First-principles data

| Crystal | Space group | Case | Functional | Remark | Result | measured |
|---|---|---|---|---|---|---|
| Al2PtMo | P4/mmm, #123 | - | HSE06 | - | volume 15 Å³ per atom | - |
| PdTa | P4/mmm, #123 | - | r2SCAN | without LO-TO splitting | highest zone-center phonon 180 cm⁻¹ | - |
| Sn2Hf | I4/mmm, #139 | - | r2SCAN | - | volume 23 Å³ per atom | - |
| Sn2HfSSe5 | P3m1, #156 | - | DD-PBE0 | - | computed band gap 1.2 eV | - |
| PtMgSrGe2 | I-4m2, #119 | +0.75% biaxial strain parallel to (001) | HSE12 | - | density of states within about 0.2 eV of the Fermi level 0.244 states/eV per atom; energy relative to the unstrained cell 1.000 meV/atom; mean in-plane stress, positive in tension 1.055 GPa | - |
| In2Al2PBi3 | P3m1, #156 | with the lattice vectors of In2Al2PSb3 | PBEsol | without LO-TO splitting | highest zone-center phonon 423 cm⁻¹ | - |
| zincite (zinc monoxide) | - | +2.4% biaxial strain parallel to (10-10) | HSE06 | - | computed smallest direct gap 2.363 eV; mean in-plane stress, positive in tension 4.886 GPa | unstrained ZnO (P63mc): band gap 3.25 eV |
| SnCuYSeS2 | Cc, #9 | - | SevenNet-l3i5 (machine-learned potential) | - | volume 23 Å³ per atom | - |
| Rb2CAs2 | C2/m, #12 | - | rSCAN | - | volume 35 Å³ per atom | - |
| HfVBr6 | P-31m | - | LDA | doubtful: it includes the strain energy of another functional's geometry | formation energy -1.5 eV per atom | - |
| Rh7Ru | Fm-3m, #225 | - | r2SCAN | - | electron-phonon coupling constant λ 0.449; electrons' mean free path at 300 K 6.081 nm | - |
| AlZnCuAu | P4mm, #99 | - | r2SCAN | - | density of states within about 0.2 eV of the Fermi level 0.223 states/eV per atom; mean Fermi velocity 10.62 10⁵ m/s; Drude plasma energy (mean over directions) 7.543 eV; Drude plasma energy (in the basal plane) 7.846 eV; Drude plasma energy (along c) 6.897 eV; resistivity times mean free path, ρλ (mean over directions) 10.90 10⁻¹⁶ Ω m² | - |
| Co4MnEr | F-43m, #216 | - | r2SCAN | - | magnetic moment 2.2 μB per atom | - |
| HfAg2LiNaS4 | P-42m, #111 | - | PBEsol | - | transverse speed of sound in a polycrystal 1.659 km/s; elastic Debye temperature 192.2 K | - |
| NiFe2Te3 | R-3c, #167 | - | SevenNet-0 (machine-learned potential) | - | elastic Debye temperature 207.6 K | - |
| zinc blende boron monophosphide | - | ε_[001] = -0.8%, uniaxial | GFN1-xTB (tight binding) | - | volume 12 Å³ per atom | unstrained BP (F-43m): volume 11.68 Å³/atom (diffraction) |
| Sr2ZnO2Br2 | C2/m | - | r2SCAN+D3(BJ)-ATM | - | volume 22 Å³ per atom | - |
| Po3TeSe8 | P2/m, #10 | - | r2SCAN+D3(BJ) | doubtful | hole mass (harmonic mean over directions) 0.447 m_e | - |
| Zn3AgKS2O2 | Cm, #8 | - | HSE06 | doubtful: the cell and its end members may not have kept one structure | energy of mixing from KAgZn3O4 and KAgZn3S4 in the Cm structure 72.84 meV/atom | - |
| CaCd2Sb2 | P-3m1 | at 6 GPa | vdW-DF-cx | - | computed smallest direct gap 0.627 eV | - |
| PbSn2Cu3 | R32, #155 | - | HSE12 | - | computed band gap 0.0 eV | - |
| NbVAu2 | P4/mmm | -1.5% biaxial strain in the (110) plane | PBEsol | without LO-TO splitting | highest zone-center phonon 224 cm⁻¹ | - |
| Cu2Zr2GeSiAs2 | P-4m2, #115 | - | PET-MAD-S 1.6 (machine-learned potential) | without LO-TO splitting | highest zone-center phonon 281 cm⁻¹ | - |
| Sc2ZnAl | Fm-3m | - | HSE06 | - | volume 19 Å³ per atom | - |
| SrCs2Cl4 | I4/mmm, #139 | - | PET-OMat-S (machine-learned potential) | - | bulk modulus 16 GPa | - |
| C54 titanium disilicide | Fddd, #70 | +2.4% axial strain along [001] at fixed cross-section | SCAN+rVV10 | - | density of states within about 0.2 eV of the Fermi level 0.363 states/eV per atom; uniaxial stress, positive in tension 9.009 GPa | - |
| AgPt3Ru2 | P4/mmm, #123 | with the lattice vectors of Ru2Ni3Ag | r2SCAN | - | density of states within about 0.2 eV of the Fermi level 1.000 states/eV per atom | - |
| B32 lithium aluminide | - | - | r2SCAN | - | lattice constant a 6.343 Å; density 1.766 g/cm³; mean distance to the nearest neighbour 2.746 Å; shortest distance from Al to its first shell of neighbours 2.746 Å; longest distance from Al to its first shell of neighbours 2.746 Å | a = 6.36 Å (B32 (NaTl type)), density 1.725 g/cm³ (δ, cubic) |
| yttrium palladium borocarbide (YPd2B2C) | I4/mmm, #139 | - | PBEsol | - | volume 12 Å³ per atom | - |
| Al4GaAs5 | I-4m2, #119 | - | r2SCAN | - | hole mass (harmonic mean over directions) 0.241 m_e | - |
| Ta5VC3 | P3m1 | - | MACE-MPA-0 (machine-learned potential) | - | bulk modulus 274 GPa | - |
| RbCl2F | P4/mmm, #123 | - | PET-MAD-S 1.6+D3(BJ) (machine-learned potential) | - | volume 26 Å³ per atom | - |